Highest zone-center phonon (calculated without LO-TO splitting): theory against experiment

orthorhombic LiMnO2: measured: 657 cm⁻¹ (powder, Raman) | calculated: r²SCAN+U 658 cm⁻¹
CrVMoO7 (P-1): measured: 982 cm⁻¹ (powder, FT-Raman spectroscopy) | calculated: r²SCAN+U 1002 cm⁻¹
NaO4I (I41/a): measured: 847.3 cm⁻¹ (powder, 293 K, Raman) | calculated: DFT-LDA 824.9 cm⁻¹; DFT (r2SCAN) 848.7 cm⁻¹; PW91 720.4 cm⁻¹; CHGNet 0.3.0 (machine-learned potential) 766.5 cm⁻¹
CaC2-II (C2/c): measured: 1874 cm⁻¹ (powder, Raman) | calculated: RPBE 1863 cm⁻¹; DFT (PBEsol) 1880 cm⁻¹; DFT (r2SCAN) 1925 cm⁻¹; PET-OMAD-S+D3(BJ) (machine-learned potential) 1871 cm⁻¹; DFT (PBE) 1875 cm⁻¹
K2GeF6 (P-3m1): measured: 630 cm⁻¹ (powder, Raman) | calculated: r²SCAN+rVV10 617 cm⁻¹; MACE-MPA-0 (machine-learned potential) 563 cm⁻¹; DFT (PBEsol) 582.1 cm⁻¹; DFT (r2SCAN) 611 cm⁻¹
zabuyelite (Li2CO3) (C2/c): measured: 1468 cm⁻¹ (powder, ATR infrared spectroscopy) | calculated: DFT (PBE) 1449 cm⁻¹; DFT (r2SCAN) 1489 cm⁻¹; DFT (PBEsol) 1475 cm⁻¹
Cs2NaFeCl6 double perovskite: measured: 299.7 cm⁻¹ (single crystal, 110 K, polarised Raman scattering) | calculated: hybrid DFT (HSE06) 286.5 cm⁻¹; DFT (PBEsol) 284.5 cm⁻¹; MACE-MPA-0 (machine-learned potential) 254 cm⁻¹; DFT (r2SCAN) 287.4 cm⁻¹
AgBr (Fm-3m): measured: 79 cm⁻¹ (290 K, far-infrared reflection); 85 cm⁻¹ (25 K, far-infrared reflection) | calculated: PET-OMat-S (machine-learned potential) 70.03 cm⁻¹; DFT-LDA 98.12 cm⁻¹; PBE+rVV10L 81.53 cm⁻¹; DFT (PBE) 73.68 cm⁻¹
pyrite FeS2 (Pa-3): measured: 430 cm⁻¹ (pyrite, cubic, single crystal, 300 K, micro-Raman) | calculated: PET-OMat-S (machine-learned potential) 428.1 cm⁻¹; DFT (r2SCAN) 448 cm⁻¹; DFT (PBE) 426.8 cm⁻¹; MACE-MPA-0 (machine-learned potential) 386.6 cm⁻¹; DFT (PBEsol) 441.5 cm⁻¹
NiCN2 (P63/mmc): measured: 2040 cm⁻¹ (powder, infrared absorption in KBr) | calculated: DFT (r2SCAN) 2141 cm⁻¹
pyrochlore iridate Y2Ir2O7: measured: 700 cm⁻¹ (polycrystal, 295 K, Raman scattering) | calculated: DFT (r2SCAN) 677 cm⁻¹
cubic Li2S: measured: 373 cm⁻¹ (powder, Raman spectroscopy) | calculated: DFT-LDA 399.8 cm⁻¹; DFT (PBEsol) 387.4 cm⁻¹; DFT (PBE) 373.4 cm⁻¹; r²SCAN+D3(BJ) 395.8 cm⁻¹; DFT (r2SCAN) 384 cm⁻¹